Simulation summary

| Crystal | Space group | System | Functional | Remark | Result | measured |
|---|---|---|---|---|---|---|
| HfIr$_{4}$Al$_{3}$ | P4/mmm | neutral hafnium vacancy, vs. pure elements, 32 atoms/cell | SevenNet-0 (machine-learned potential) | - | defect formation energy 2.69 eV | - |
| PdCuSn$_{2}$(11-20) surface | P-3m1 | 4.1-Å-thick slab | PBEsol | - | calculated electronic band gap 0.00 eV | - |
| Ca2MgSe3 | Immm | (100) surface, 4.0 Å film | PBEsol | - | ionization potential (IP) 4.97 eV | - |
| Zr$_{2}$I$_{5}$Cl | Amm2 | - | rVV10 | - | bulk modulus B 15 GPa | - |
| Ba$_{3}$MgGe$_{2}$(100) surface | Ibam | 11.5-Å-thick slab | r2SCAN | - | calculated electronic band gap 0.00 eV | - |
| U$_{4}$ReOsAl$_{6}$ | P-3m1 | - | PBEsol | - | volume per atom 17.6 Å³ per atom | - |
| Ge$_{2}$SSe$_{3}$ | Cm | - | SevenNet-l3i5+D3(BJ) (machine-learned potential) | doubtful: it relaxed to a cell whose proportions differ from the given one's by over 8% | modulus of rigidity (Hill average) 6.28 GPa; VRH Young's modulus 16.49 GPa; Poisson's ratio (Voigt–Reuss–Hill average) 0.313 | - |
| CdZn$_{7}$O$_{8}$ | P3m1 | neutral oxygen vacancy (site 5 of 8), vs. pure elements, 64 atoms/cell | r²SCAN+D4 | - | defect formation energy 4.28 eV | - |
| Rb$_{2}$NaMnO$_{4}$ | P2$_{1}$/m | - | HSE06 | - | unit-cell edge length a 5.979 angstrom; b 6.011 angstrom; lattice parameter c 7.881 angstrom; mass density 3.672 g/cm3; mean NN distance 2.051 angstrom; β (conventional cell) 92.77 deg | a = 5.908, b = 5.982, c = 7.95 Å (on the paper's own axes) |
| TaRhSi(001) surface | Pnma | 10.9-Å-thick slab | HSE06 | - | density of states within about 0.2 eV of the Fermi energy 0.338 states/eV per atom | - |
| SrScHfPt2 | I-4m2 | (100) surface, 4.5 Å film | mBEEF | - | density of states within about 0.2 eV of the Fermi energy 1.012 states/eV per atom | - |
| InGa$_{5}$TeSe$_{2}$S$_{3}$ | Cm | - | rev-vdW-DF2 | - | volume per atom 25.3 Å³ per atom | - |
| Hf$_{2}$TaSe$_{4}$Te$_{2}$ | P3m1 | neutral selenium vacancy (site 3 of 4), vs. pure elements, 36 atoms/cell | SCAN+rVV10 | doubtful: it includes the strain energy of another functional's geometry | defect formation energy 4.08 eV | - |
| MoInO$_{4}$ | Cmmm | - | PBEsol | - | calculated electronic band gap 0.00 eV | - |
| YHfN2 | R-3m | (11-20) surface, 6.5 Å film | HSE06 | - | WF 3.09 eV | - |
| Au$_{3}$Ag$_{2}$Zn$_{2}$ | C2/m | - | MACE-MPA-0 (machine-learned potential) | - | lowest zone-center optical phonon frequency (negative if imaginary) 36.96 cm-1 | - |